Simulation summary

LiV3Se6 (lithium vanadium selenide) [P-3m1] by PBE+D3(BJ) -> ΔEf -0.77 eV atom⁻¹
InCuOTe [Pmm2], using the ScCuOTe cell parameters by PBE -> mean carrier speed at the Fermi energy 3.227 10⁵ m/s
cubic perovskite barium metatitanate by TPSS (remark: doubtful: it includes the strain energy of another functional's geometry) -> structural energy difference relative to the Amm2 form -5.27 meV/atom
K4SnS4 (potassium tin sulfide) [P-43m] by PBEsol0 -> calculated Eg^dir 3.574 eV
VSnS2Se2, free-standing 2D crystal, -0.75% in-plane uniaxial strain perpendicular to the shortest lattice vector by AM05 -> magnetic moment per atom 0.13 μ_B/atom
KLiHI [P4mm], biaxially strained by +3% in the (100) plane by MS2 -> calculated Eg^dir 4.170 eV
YScTa2O8 (yttrium scandium tantalum oxide) [P2], -1.5% uniaxial deformation along [100] by MACE-MPA-0 (machine-learned potential) -> strain energy per atom 1.328 meV/atom, uniaxial stress σ (positive in tension) -2.201 GPa
TaVO5 [Pm], at 5 GPa by PBE -> volume per atom 12.2 A^3/atom [experiment: TaVO5 (Pnma) at ambient pressure: volume = 16.19 Å³/atom (diffraction)]
VFeSb (vanadium iron antimonide) [F-43m] by r2SCAN -> ⟨d⟩ from the V site to its 4 NNs 2.491 Å
Cu2GaScO4 (copper gallium scandium oxide) [P-3m1] by PBEsol -> electron effective mass m* 0.48 m0
LaTiNO2 [Pmma] by PBE (remark: doubtful: it includes the strain energy of another functional's geometry) -> structural energy difference relative to the Imma form -13.43 meV/atom
Au2CdGeO4 [P-3m1], using the Ag2CdGeO4 cell parameters by PBE+D3(BJ) (remark: doubtful) -> ⟨d⟩ from the Au site to its 3 NNs 2.420 Å
ordered Hf0.5Ti0.5N [P4/mmm] by LAK -> volume per atom 10.9 A^3/atom
Ag-Cu-Al compound AgCuAl2 [Pmm2] by LAK -> D(E) averaged from about 0.2 eV below to about 0.2 eV above EF 0.217 states/eV per atom, mean carrier speed at the Fermi energy 8.862 10⁵ m/s
TiTaNbC3 (titanium tantalum niobium carbide) [P-3m1], P-3m1 site ordering, fraction of unlike pairs = 0% by PBE (remark: doubtful: it includes the strain energy of another functional's geometry) -> total energy with respect to the P3m1-ordered phase 10.27 meV/atom
Au-Bi compound Au2Bi [P6_3/mmc], 1.5 GPa by r2SCAN -> calculated energy band gap 0.00 eV [experiment: Au2Bi (Fd-3m) at ambient pressure: band gap = 0 eV (a metal, no gap)]
Fe-Co-Ni compound Fe5Co2Ni3 [P2/m], +2% uniaxial deformation along [010] by PBEsol -> length of lattice vector a 6.068 Å, b-axis lattice constant 2.531 Å, cell parameter along the c axis 7.291 Å, crystal density 8.768 g/cm^3, average distance from each atom to its closest neighbor 2.463 Å, distance from cobalt to the closest atom in its first coordination shell 2.458 Å
KNb4O5F [P4/mmm] by r2SCAN -> length of lattice vector a 4.161 Å, cell parameter along the c axis 8.374 Å, crystal density 5.838 g/cm^3, average distance from each atom to its closest neighbor 2.171 Å, distance from fluorine to the closest atom in its first coordination shell 2.195 Å, distance from fluorine to the furthest atom in its first coordination sphere 2.195 Å [experiment: a = 4.155, c = 8.377 Å (diffraction)]
β-palladium monohydride by PBEsol -> D(E) averaged from about 0.2 eV below to about 0.2 eV above EF 0.234 states/eV per atom, mean carrier speed at the Fermi energy 7.733 10⁵ m/s
AlBN2 [P3m1], biaxially strained by +3% in the (0001) plane by PW91 -> volume per atom 8.8 A^3/atom
LaInSTe [R3m] by HSE06@PBE -> calculated Eg^dir 2.127 eV
Ba2MnCoO6 (barium manganese cobalt oxide) [P4/mmm] by revPBE -> D(E) averaged from about 0.2 eV below to about 0.2 eV above EF 0.628 states/eV per atom, near-EF spin polarization 24.61 %, highest spin moment of any atom 2.491 μ_B
Mn2SbVO6 [P-1] by PBE+U -> ΔEf -2.13 eV atom⁻¹
TiSiC2 [P6_3mc], -1.5% uniaxial deformation along [1-100] by SevenNet-l3i5 (machine-learned potential) (remark: without LO-TO splitting) -> maximum zone-center phonon frequency (no LO-TO splitting) 789 1/cm